Simulation summary

At the r²SCAN level, Ag2 Au3 In2 Sn3 (space group Pm) shows a volume of 23 Å3/atom.

According to PBEsol, fcc Sb has a volume of 26 Å3/atom. Experimentally, Sb (Fm-3m) has a volume of 24.49 Å³/atom (diffraction).

At the PBE level, Zn2CdO3 (space group Cmc21) (+3% biaxial strain in the (001) plane) (remark: without LO-TO splitting) shows a highest phonon wavenumber at q = 0 (without LO–TO splitting) of 475 cm^-1.

According to WC, Ba2LaCu3O7 (space group Pmmm) (+0.8% biaxial strain in the (001) plane) (remark: doubtful) has a density of states N(E) averaged over approximately E_F ± 0.4 eV of 0.377 states/eV per atom.